Simulation summary

Calculations on SrCO₃ (strontium carbonate) [P6₂] with HSE yield a theoretical band-gap energy of 5.50 eV.
With r²SCAN, we obtain for MoSr₂OS₃ [P1] (remark: the magnetic order is undecided) a net magnetization of 0.02 μB/atom.
Calculations on Co2IrAl4 [I4/mmm] with r²SCAN yield a largest site-resolved magnetic moment of 0.67 μB, a saturation magnetization of 0.00 T, an absolute value of the spin polarization at EF of 0.00 % and an energy by which FM order is favored over the best competing order of -21.1 meV per magnetic atom.
Calculations on ZnY₂GeO₆ [I4₁/a] with r²SCAN yield a formation energy from the elements of -2.84 eV/atom.
Calculations on MnTa₇C₈ [Fm-3m] with r²SCAN yield a net magnetization of 0.00 μB/atom.
With HSE06+D3, we obtain for As2O3 [Pnn2] a mean atomic volume of 15.8 Å³/atom. When As2O3 (P21/c) is measured, the volume is 16.25 Å³/atom (100 K, diffraction).
Calculations on the (11-20) surface of β-Ge3N4 [P63/m] with r²SCAN yield a surface energy γ of 1.62 J/m².
With r²SCAN, we obtain for Al₅Sr₃P [Pmmn] a mean atomic volume of 25.8 Å³/atom.
Calculations on AlIn₂N₂ [Cmc2₁] with r²SCAN yield a net magnetization of 0.00 μB/atom.
With r²SCAN+rVV10, we obtain for Bi₂Sn₃ [R-3m] a formation energy from the elements of 0.04 eV/atom.
With r²SCAN, we obtain for MnB (manganese monoboride) [I4₁/amd] a net magnetization of 1.09 μB/atom. Experimentally, MnB (Pnma) has a saturation moment per atom of 0.96 μB (0 K).
Calculations on Cu2Ge2Te3 [C2221] with r²SCAN+rVV10 yield a mean atomic volume of 26.0 Å³/atom.
With r²SCAN+U+rVV10, we obtain for GeW₂O₇ [Pnma] a theoretical lowest direct bandgap of 1.12 eV.
Calculations on Ni₂B (dinickel boride) [P6₂22] with r²SCAN yield a net magnetization of 0.00 μB/atom.
With r²SCAN, we obtain for Fe₄PbPoO₉ [Pmc2₁] a K0 of 79 GPa.
With r²SCAN, we obtain for LiSi2N3 [Imm2] a shear modulus of 125 GPa and a Young's modulus E of 300 GPa.
With r²SCAN+rVV10, we obtain for CrMnZnTe₃ [P3m1] a mean atomic volume of 25.1 Å³/atom.
With r²SCAN+U, we obtain for LiCrO₂ (lithium chromium oxide) [C2/c] a theoretical lowest direct bandgap of 3.25 eV.
With r²SCAN, we obtain for Fe₂Mn₅S₈ [Cm] a largest site-resolved magnetic moment of 4.16 μB, a saturation magnetization of 0.54 T and an energy by which FM order is favored over the best competing order of -333 meV per magnetic atom.
Calculations on LiAlH₄ (lithium aluminium hydride) [Pnc2] with r²SCANh yield a mean atomic volume of 8.3 Å³/atom. As measured, LiAlH4 (P21/c) has a volume of 11.47 Å³/atom (diffraction).
Calculations on ThO₂ (thoria) [Fm-3m] with r²SCAN yield a formation energy from the elements of -4.19 eV/atom. Measurements on ThO2 (Fm-3m) find a formation enthalpy of -293 kcal/mol (fluorite, 298 K).
Calculations on the (110) surface of InGe14As [F-43m] with r²SCAN yield a surface energy γ of 0.94 J/m².
With r²SCAN, we obtain for WHf₃N₆ [I2₁2₁2₁] (spin-paired calculation) a theoretical band-gap energy of 1.00 eV.
With r²SCAN, we obtain for Ti₃Co₂N₃ [I4/mmm] a K0 of 258 GPa.